Formula; Space group; Case; Theory; Result; measured
tetragonal Co2B; I4/mcm; -; PBEsol; net moment 0.58 μB/atom; net moment 0.54 μB/atom (at a low temperature, by magnetometry, on a single crystal)
monoclinic SnAg2SbBi2; Cm; -; BEEF-vdW; density of states within about 0.2 eV of the Fermi level 0.403 states/eV per atom; -
rhombohedral InCs3F4; R3m; -; PBEsol; energy of formation -2.42 eV/atom; -
Sc2IrCo; I41/amd; -; PBEsol; "density 9.145 g/cm³; mean distance to the nearest neighbour 2.704 Å; lattice constant a 6.271 Å; lattice constant c 12.60 Å"; -
trigonal InAl5P2As4; P3m1; -1% uniaxial strain along [1-100]; PBEsol; volume 22.8 Å³/atom; -
Sr3Ga2As4; C2/m; -0.5% uniaxial strain along [010]; PET-OMAD-S (machine-learned potential); volume 25.5 Å³/atom; -
rhombohedral Lu6TeO12; R-3; on the lattice of Bi6TeO12; HSE06; calculated band gap 3.80 eV; -
orthorhombic FeC4O4; Ibam; +1% uniaxial strain along [100]; rev-vdW-DF2; "hole mass (harmonic mean over directions) 2.430 m_e; energy relative to the unstrained cell -0.046 meV/atom; uniaxial stress, positive in tension 0.202 GPa"; -